First-principles data

| crystal | symmetry | observed | functional | result |
|---|---|---|---|---|
| triclinic Al3TiO6 (aluminum titanium oxide) | P1, No. 1 | - | r2SCAN+U | calculated minimum vertical gap between the valence and conduction bands 1.99 eV |
| FeInTe2 | Fdd2 | - | hybrid DFT (HSE06) | calculated minimum vertical gap between the valence and conduction bands 0.94 eV; calculated energy gap including spin-orbit interaction 0.78 eV |
| orthorhombic iron ditelluride | - | - | hybrid DFT (HSE06) | calculated minimum vertical gap between the valence and conduction bands 1.47 eV |
| cubic perovskite rubidium lead trichloride | Pm-3m, No. 221 | - | r2SCAN+rVV10 | calculated minimum vertical gap between the valence and conduction bands 2.32 eV |
| triclinic KGdYCl4 (potassium gadolinium yttrium chloride) | P1, No. 1 | - | hybrid DFT (HSE06) | calculated minimum vertical gap between the valence and conduction bands 1.24 eV |
| monoclinic RbLi(NO3)2 | Pc, No. 7 | - | hybrid DFT (HSE06) | calculated minimum vertical gap between the valence and conduction bands 5.35 eV |
| orthorhombic CuInO3 (copper indium oxide) | Pnma, No. 62 | - | r2SCAN+U | calculated minimum vertical gap between the valence and conduction bands 1.05 eV |
| triclinic MgSO3·5H2O | P1, No. 1 | - | hybrid DFT (HSE06) | calculated minimum vertical gap between the valence and conduction bands 6.68 eV |
| trigonal K2LiIrH6 (potassium lithium iridium hydride) | P-3m1, No. 164 | - | hybrid DFT (HSE06) | calculated minimum vertical gap between the valence and conduction bands 4.69 eV; calculated energy gap including spin-orbit interaction 4.30 eV |
| Cu3Te4Cl4 | Fddd | - | hybrid DFT (HSE06) | calculated minimum vertical gap between the valence and conduction bands 0.41 eV |
| rhombohedral Ba2YBiO6 (barium yttrium bismuth oxide) | R-3, No. 148 | - | hybrid DFT (HSE06) | calculated minimum vertical gap between the valence and conduction bands 3.89 eV |
| SrCaVWO6 | P-1 | - | hybrid DFT (HSE06) | calculated minimum vertical gap between the valence and conduction bands 1.31 eV; density ρ 6.31 g cm⁻³; energy relative to competing phases 32 meV atom⁻¹ |
| LaYGa2O6 | I-4 | - | r2SCAN+rVV10 | calculated minimum vertical gap between the valence and conduction bands 3.99 eV |
| cubic ScNiSb (scandium nickel antimonide) | F-43m, No. 216 | band gap = 0.38 eV (Arrhenius fit of resistivity) | hybrid DFT (HSE06) | calculated minimum vertical gap between the valence and conduction bands 1.37 eV; calculated energy gap including spin-orbit interaction 0.59 eV |
| HgBeTe2 | I-42d | - | hybrid DFT (HSE06) | calculated minimum vertical gap between the valence and conduction bands 1.91 eV |
| Li4NbO5 | P-1 | - | hybrid DFT (HSE06) | calculated minimum vertical gap between the valence and conduction bands 2.52 eV; density ρ 3.56 g cm⁻³; energy relative to competing phases 121 meV atom⁻¹ |
| CaI2 | P42/mnm | - | hybrid DFT (HSE06) | calculated minimum vertical gap between the valence and conduction bands 4.46 eV |
| rhombohedral yttrium scandate | R3c, No. 161 | YScO3 (perovskite, Pnma): density = 4.931 g/cm³ (from unit-cell volume) | r2SCANh | calculated minimum vertical gap between the valence and conduction bands 6.06 eV; density ρ 4.73 g cm⁻³; energy relative to competing phases 36 meV atom⁻¹ |
| LiCa4B3N6 | Im-3m | - | hybrid DFT (HSE06) | calculated minimum vertical gap between the valence and conduction bands 4.19 eV |
| tetragonal TiV2O6 (titanium vanadium oxide) | P4_2/mnm, No. 136 | - | r2SCAN+U | calculated minimum vertical gap between the valence and conduction bands 0.78 eV |
| monoclinic Fe3(OH)9·H2O | P2_1, No. 4 | - | r2SCAN+U+rVV10 | calculated minimum vertical gap between the valence and conduction bands 2.53 eV |
| KVO3 | Pbcm | band gap = 3.1 eV (powder, 295 K, diffuse reflectance) | hybrid DFT (HSE06) | calculated minimum vertical gap between the valence and conduction bands 4.66 eV |
| orthorhombic Mg3Ni2Mn3O8 (magnesium nickel manganese oxide) | C222, No. 21 | - | r2SCAN+U | calculated minimum vertical gap between the valence and conduction bands 2.44 eV |
| tetragonal ZnNiO2 (zinc nickel oxide) | I4_1/amd, No. 141 | - | hybrid DFT (HSE06) | calculated minimum vertical gap between the valence and conduction bands 3.43 eV; density ρ 6.87 g cm⁻³; energy relative to competing phases 70 meV atom⁻¹ |